First-principles data

tetragonal cesium copper iodide (Cs3Cu2I) in P4/mmm, on the lattice of Cs3Au2I
functional: vdW-DF2
elastic stiffness constant C33: 19.45 GPa
elastic stiffness constant C44: 5.23 GPa
Hill-averaged Poisson ratio: 0.258
longitudinal acoustic velocity (polycrystalline average): 2.188 km s⁻¹
transverse elastic wave velocity in the polycrystal: 1.250 km s⁻¹
Debye temperature from elastic constants: 114.8 K

tetragonal niobium tantalum germanide (NbTaGe) in I4/mmm
functional: DFT-PBEsol
elastic stiffness constant C33: 374.7 GPa
elastic stiffness constant C44: 38.84 GPa
Hill-averaged Poisson ratio: 0.388

tetragonal magnesium cadmium zinc sulfide (MgCd2ZnS4) in P-42m
functional: AM05
elastic stiffness constant C33: 76.80 GPa
elastic stiffness constant C44: 28.56 GPa
Hill-averaged Poisson ratio: 0.357
longitudinal acoustic velocity (polycrystalline average): 4.726 km s⁻¹
transverse elastic wave velocity in the polycrystal: 2.227 km s⁻¹
Debye temperature from elastic constants: 262.8 K

rhombohedral intermetallic Au2Pb5 in R-3m
functional: DFT-PBEsol
elastic stiffness constant C33: 62.16 GPa
elastic stiffness constant C44: 16.44 GPa
Hill-averaged Poisson ratio: 0.431
longitudinal acoustic velocity (polycrystalline average): 2.380 km s⁻¹
transverse elastic wave velocity in the polycrystal: 0.829 km s⁻¹
Debye temperature from elastic constants: 91.94 K

trigonal ScSiSe3 in P-31m
functional: HSE06+D3
elastic stiffness constant C33: 20.19 GPa
elastic stiffness constant C44: 4.09 GPa
Hill-averaged Poisson ratio: 0.245

Ti2AlC MAX phase in P63/mmc
functional: DFT-PBEsol
elastic stiffness constant C33: 285.0 GPa
elastic stiffness constant C44: 116.9 GPa
Hill-averaged Poisson ratio: 0.175
longitudinal acoustic velocity (polycrystalline average): 8.648 km s⁻¹
transverse elastic wave velocity in the polycrystal: 5.425 km s⁻¹
Debye temperature from elastic constants: 744.8 K
experiment: Poisson's ratio 0.19, longitudinal speed of sound 8.525 km/s (polycrystal, ultrasonic speeds of sound), transverse speed of sound 5.423 km/s (polycrystal, resonant ultrasound spectroscopy), Debye temperature 741 K (211 MAX phase, from elastic constants)

trigonal cadmium mercury zinc sulfide (Cd4HgZnS6) in P3m1, on the lattice of Cd4HgZnSe6
functional: DFT-PBEsol
elastic stiffness constant C33: 70.34 GPa
elastic stiffness constant C44: 18.03 GPa
Hill-averaged Poisson ratio: 0.247
longitudinal acoustic velocity (polycrystalline average): 3.570 km s⁻¹
transverse elastic wave velocity in the polycrystal: 2.070 km s⁻¹
Debye temperature from elastic constants: 227.3 K

tetragonal yttrium manganese nickel silicide (Y2Mn3NiSi4) in P-4m2
functional: DFT-r2SCAN
remark: doubtful
elastic stiffness constant C33: 209.9 GPa
elastic stiffness constant C44: 93.52 GPa
Hill-averaged Poisson ratio: 0.228
longitudinal acoustic velocity (polycrystalline average): 6.533 km s⁻¹
transverse elastic wave velocity in the polycrystal: 3.880 km s⁻¹
Debye temperature from elastic constants: 509.9 K

Li2NbF6 in P-31m
functional: DFT-r2SCAN
elastic stiffness constant C33: 118.0 GPa
elastic stiffness constant C44: 46.45 GPa
Hill-averaged Poisson ratio: 0.290
longitudinal acoustic velocity (polycrystalline average): 5.364 km s⁻¹
transverse elastic wave velocity in the polycrystal: 2.919 km s⁻¹
Debye temperature from elastic constants: 440.1 K

rhombohedral tin selenide (SnSe2) in R-3m, on the lattice of ZrSe2
functional: DFT (LDA)
elastic stiffness constant C33: 27.90 GPa
elastic stiffness constant C44: 8.12 GPa
Hill-averaged Poisson ratio: 0.287

tetragonal YRu2AsP in I4mm
functional: DFT-PBEsol
elastic stiffness constant C33: 242.5 GPa
elastic stiffness constant C44: 69.17 GPa
Hill-averaged Poisson ratio: 0.275
longitudinal acoustic velocity (polycrystalline average): 5.876 km s⁻¹
transverse elastic wave velocity in the polycrystal: 3.273 km s⁻¹
Debye temperature from elastic constants: 429.1 K

rhombohedral calcium lanthanum bismuth oxide (Ca2LaBiO6) in R-3
functional: DFT-PBEsol
elastic stiffness constant C33: 151.9 GPa
elastic stiffness constant C44: 55.56 GPa
Hill-averaged Poisson ratio: 0.286
longitudinal acoustic velocity (polycrystalline average): 5.713 km s⁻¹
transverse elastic wave velocity in the polycrystal: 3.128 km s⁻¹
Debye temperature from elastic constants: 418.4 K

WRu8 in I4/mmm
functional: DFT-PBEsol
elastic stiffness constant C33: 498.7 GPa
elastic stiffness constant C44: 243.4 GPa
Hill-averaged Poisson ratio: 0.273
longitudinal acoustic velocity (polycrystalline average): 6.578 km s⁻¹
transverse elastic wave velocity in the polycrystal: 3.675 km s⁻¹
Debye temperature from elastic constants: 509.8 K

kesterite Cu2ZnSiS4
functional: WC
elastic stiffness constant C33: 125.8 GPa
elastic stiffness constant C44: 46.88 GPa
Hill-averaged Poisson ratio: 0.336
longitudinal acoustic velocity (polycrystalline average): 5.921 km s⁻¹
transverse elastic wave velocity in the polycrystal: 2.945 km s⁻¹
Debye temperature from elastic constants: 377.6 K

tetragonal magnesium cadmium telluride (MgCdTe2) in P-4m2
functional: DFT-HSE06
elastic stiffness constant C33: 48.88 GPa
elastic stiffness constant C44: 19.35 GPa
Hill-averaged Poisson ratio: 0.336
longitudinal acoustic velocity (polycrystalline average): 3.476 km s⁻¹
transverse elastic wave velocity in the polycrystal: 1.727 km s⁻¹
Debye temperature from elastic constants: 177.2 K

hexagonal barium palladium arsenide (BaPdAs) in P-6m2
functional: DFT-PBEsol
elastic stiffness constant C33: 90.00 GPa
elastic stiffness constant C44: 24.87 GPa
Hill-averaged Poisson ratio: 0.329
longitudinal acoustic velocity (polycrystalline average): 3.839 km s⁻¹
transverse elastic wave velocity in the polycrystal: 1.938 km s⁻¹
Debye temperature from elastic constants: 220.3 K

tetragonal chromium nickel nitride (Cr3NiN) in P-4m2
functional: DFT-r2SCAN
elastic stiffness constant C33: 483.2 GPa
elastic stiffness constant C44: 36.32 GPa
maximum zone-centre phonon frequency ω_max of the modelled cell: 759.7 cm⁻¹
Hill-averaged Poisson ratio: 0.365
longitudinal acoustic velocity (polycrystalline average): 7.325 km s⁻¹
transverse elastic wave velocity in the polycrystal: 3.375 km s⁻¹

tetragonal intermetallic Ca5PdAg4 in P4/mmm
functional: DFT-PBEsol
elastic stiffness constant C33: 60.43 GPa
elastic stiffness constant C44: 24.26 GPa
Hill-averaged Poisson ratio: 0.307
longitudinal acoustic velocity (polycrystalline average): 3.696 km s⁻¹
transverse elastic wave velocity in the polycrystal: 1.950 km s⁻¹
Debye temperature from elastic constants: 226.8 K

CaTiSeO6 in P312
functional: DFT-PBEsol
elastic stiffness constant C33: 126.4 GPa
elastic stiffness constant C44: 45.00 GPa
Hill-averaged Poisson ratio: 0.299
longitudinal acoustic velocity (polycrystalline average): 6.753 km s⁻¹
transverse elastic wave velocity in the polycrystal: 3.616 km s⁻¹
Debye temperature from elastic constants: 525.1 K

hexagonal manganese carbide (Mn2C) in P63/mmc, on the lattice of Mn2N
functional: DFT-HSE06
elastic stiffness constant C33: 895.5 GPa
elastic stiffness constant C44: 253.1 GPa
Hill-averaged Poisson ratio: 0.225
longitudinal acoustic velocity (polycrystalline average): 9.280 km s⁻¹
transverse elastic wave velocity in the polycrystal: 5.528 km s⁻¹
Debye temperature from elastic constants: 893.2 K

BaNiPb3 in I4mm, on the lattice of BaPdPb3
functional: DFT-r2SCAN
elastic stiffness constant C33: 62.75 GPa
elastic stiffness constant C44: 16.95 GPa
Hill-averaged Poisson ratio: 0.281
longitudinal acoustic velocity (polycrystalline average): 2.637 km s⁻¹
transverse elastic wave velocity in the polycrystal: 1.455 km s⁻¹
Debye temperature from elastic constants: 155.2 K

tetragonal intermetallic Pt4Cu3Sn in I4/mmm
functional: DFT-PBEsol
elastic stiffness constant C33: 254.1 GPa
elastic stiffness constant C44: 89.47 GPa
Hill-averaged Poisson ratio: 0.357
longitudinal acoustic velocity (polycrystalline average): 4.392 km s⁻¹
transverse elastic wave velocity in the polycrystal: 2.071 km s⁻¹
Debye temperature from elastic constants: 286.6 K

tetragonal titanium ruthenium germanide (TiRu4Ge3) in I4/mmm
functional: DFT-PBEsol
elastic stiffness constant C33: 422.0 GPa
elastic stiffness constant C44: 56.62 GPa
Hill-averaged Poisson ratio: 0.342
longitudinal acoustic velocity (polycrystalline average): 5.901 km s⁻¹
transverse elastic wave velocity in the polycrystal: 2.894 km s⁻¹
Debye temperature from elastic constants: 406.0 K

tetragonal GdAgOSe in P4/nmm
functional: DFT-r2SCAN
elastic stiffness constant C33: 104.9 GPa
elastic stiffness constant C44: 29.05 GPa
largest atomic spin magnetic moment: 6.753 μB
Hill-averaged Poisson ratio: 0.296
longitudinal acoustic velocity (polycrystalline average): 4.069 km s⁻¹
transverse elastic wave velocity in the polycrystal: 2.190 km s⁻¹

tetragonal niobium molybdenum germanide (Nb2MoGe2) in P4/mbm
functional: DFT-HSE06
elastic stiffness constant C33: 287.4 GPa
elastic stiffness constant C44: 141.0 GPa
Hill-averaged Poisson ratio: 0.271
longitudinal acoustic velocity (polycrystalline average): 6.351 km s⁻¹
transverse elastic wave velocity in the polycrystal: 3.560 km s⁻¹
Debye temperature from elastic constants: 468.0 K

trigonal scandium carbide (Sc6C) in P-31m
functional: DFT-PBEsol
elastic stiffness constant C33: 118.4 GPa
elastic stiffness constant C44: 20.47 GPa
Hill-averaged Poisson ratio: 0.304
longitudinal acoustic velocity (polycrystalline average): 5.559 km s⁻¹
transverse elastic wave velocity in the polycrystal: 2.951 km s⁻¹
Debye temperature from elastic constants: 353.9 K

tetragonal La2Ni2SnSiN2 in P4mm
functional: DFT-PBEsol
elastic stiffness constant C33: 235.5 GPa
elastic stiffness constant C44: 70.90 GPa
Hill-averaged Poisson ratio: 0.316
longitudinal acoustic velocity (polycrystalline average): 5.278 km s⁻¹
transverse elastic wave velocity in the polycrystal: 2.739 km s⁻¹
Debye temperature from elastic constants: 360.2 K

rhombohedral barium titanium phosphide (BaTiP2) in R-3m
functional: DFT-HSE06
elastic stiffness constant C33: 157.7 GPa
elastic stiffness constant C44: 60.20 GPa
Hill-averaged Poisson ratio: 0.262
longitudinal acoustic velocity (polycrystalline average): 5.401 km s⁻¹
transverse elastic wave velocity in the polycrystal: 3.067 km s⁻¹
Debye temperature from elastic constants: 359.7 K

boron carbide (B13C2)
functional: DFT-r2SCAN
elastic stiffness constant C33: 474.0 GPa
elastic stiffness constant C44: 113.5 GPa
Hill-averaged Poisson ratio: 0.209
longitudinal acoustic velocity (polycrystalline average): 13.56 km s⁻¹
transverse elastic wave velocity in the polycrystal: 8.223 km s⁻¹
Debye temperature from elastic constants: 1387 K

Cd3Be2S3Te2 in I-4m2
functional: DFT-r2SCAN
elastic stiffness constant C33: 91.51 GPa
elastic stiffness constant C44: 28.18 GPa
Hill-averaged Poisson ratio: 0.326
longitudinal acoustic velocity (polycrystalline average): 4.343 km s⁻¹
transverse elastic wave velocity in the polycrystal: 2.207 km s⁻¹
Debye temperature from elastic constants: 254.8 K

Ta3Hf4 in I4/mmm
functional: DFT-PBEsol
elastic stiffness constant C33: 158.7 GPa
elastic stiffness constant C44: 47.40 GPa
Hill-averaged Poisson ratio: 0.376
longitudinal acoustic velocity (polycrystalline average): 3.481 km s⁻¹
transverse elastic wave velocity in the polycrystal: 1.552 km s⁻¹
Debye temperature from elastic constants: 193.0 K

W3TiC2Ge2 in P3m1
functional: DFT-r2SCAN
elastic stiffness constant C33: 322.4 GPa
elastic stiffness constant C44: 153.9 GPa
Hill-averaged Poisson ratio: 0.311
longitudinal acoustic velocity (polycrystalline average): 5.413 km s⁻¹
transverse elastic wave velocity in the polycrystal: 2.835 km s⁻¹
Debye temperature from elastic constants: 398.8 K